* InGa3Se3S [P3m1], neutral In-on-Se antisite (site 3 of 3), 32-atom cell: PBE+D3(BJ) mean outward relaxation of the nearest neighbours around the defect -0.098 angstrom, max. displacement of host atoms 0.098 angstrom
* 1T-SnSe2 [P-3m1], In substituting for Sn, 1 in 9: PBE+D3(BJ) energy of substitution 0.40 eV
* tetragonal GeHf2SnO8 [P-4m2]: MACE-MPA-0 (machine-learned potential) largest normal-mode wavenumber at the simulation cell's Brillouin-zone center 900.4 cm⁻¹
* orthorhombic Ca2CuGe [Amm2], substitutional Cd impurity at the Cu site (Cd_{Cu}), 25% Cd doping: DFT-PBEsol DOS near EF (about ±0.4 eV) 0.639 states/eV per atom
* ZrSeTe [P3m1], sheet, 2 layers: PBE+D3(BJ) cleaving energy 0.51 J m⁻²
* orthorhombic TiCuAl2(100) [Pmn21], d_slab = 4.1 Å: DFT (LDA) surface energy per unit area 1.81 J m⁻²
* Ni(111), d_slab = 17.8 Å: DFT (LDA) surface energy per unit area 2.49 J m⁻² [observed: Ni (Fm-3m): mean surface energy 1.81 J/m² (at the melting point)]
* TaNbO5 [Pmn21], (100) surface, 7.7 Å film: DFT-PBE IP 6.51 eV
* tetragonal MgCr2O4 [I41/amd]: DFT-PBEsol unit-cell edge length a 5.927 angstrom, cell length c 8.109 angstrom [observed: a = 5.894, c = 8.315 Å (5.7 K, synchrotron X-ray powder diffraction)]
* anatase-type ZrO2 [I41/amd], (100) surface, 6.0 Å film: HSE06@PBE theoretical bandgap energy 5.53 eV [observed: bulk ZrO2 (phase not stated): band gap 5.8 eV]
* orthorhombic FeSb2 [Pnnm]: SevenNet-l3i5 (machine-learned potential) E_form -0.06 eV atom⁻¹ [observed: formation enthalpy -15.1 kJ/mol (298 K)]
* tetragonal Ti2TaNbRu4 [P4/mmm]: DFT-PBE E_form -0.49 eV atom⁻¹
* monoclinic InAlO3(100) [C2/m], d_slab = 6.3 Å: WC IP 6.84 eV
* cubic ordered CdSe0.75S0.25 [P-43m]: SCAN (remark: doubtful: it includes the strain energy of another functional's geometry) CdS–CdSe mixing energy (F-43m endmembers as reference) 4.342 meV/atom
* monoclinic TiSiN2O [Cc], neutral Si vacancy (V_{Si}), relative to the pure elements, supercell of 30 atoms: DFT-PBEsol ΔEf 9.96 eV
* cubic Al3Ag [Pm-3m], neutral Ag vacancy (V_{Ag}), supercell size: 32 atoms, chemical potential limit: Al-rich: TPSS (remark: doubtful: it includes the strain energy of another functional's geometry) ΔEf 0.89 eV